Formula & Space group & System & Method & Result & observed \\
\hline
MgSnO₂ (magnesium tin oxide) & No. 99 & - & vdW-DF-cx & computed band gap 1.5 eV & - \\
Mo₂SSe₃ & No. 187 & +1.5% biaxial strain in the (0001) plane & MS2 & computed smallest direct gap 0.745 eV & - \\
Mo-Al compound MoAl₂ & No. 139 & - & SevenNet-0 (machine-learned potential) & lowest optical phonon at the zone centre (negative if imaginary) 170.3 cm⁻¹ & - \\
Ta3NbO8 & P2/m & - & PET-OMat-S (machine-learned potential) & volume 12 Å³ per atom & - \\
MgZn4O5 & I-4 & - & HSE06@PBE & computed band gap 3.0 eV & Zn0.8Mg0.2O (alloy, wurtzite, P63mc): optical gap 3.75 eV (film, 300 K, nominal composition, Mg fraction 0.1725 by EDX, Tauc plot of absorption) \\
rutile HfO₂ & - & +2% biaxial strain in the (001) plane, other dimensions held & HSE06@PBE & computed band gap 5.6 eV & unstrained HfO2 (monoclinic, P21/c): band gap 5.8 eV \\
Li₂TaNbO₆ (lithium tantalum niobium oxide) & No. 83 & at 6 GPa & GGA-PBE & lattice constant a 5.341 Å; lattice constant c 3.907 Å; density 5.718 g/cm³; mean distance to the nearest neighbour 2.041 Å; shortest distance from Li to its first shell of neighbours 2.347 Å; longest distance from Li to its first shell of neighbours 2.347 Å & - \\
cubic TiO₂ & No. 225 & - & GGA-PBE & volume 9 Å³ per atom & TiO2 (P42/mnm): volume 10.40 Å³/atom (diffraction) \\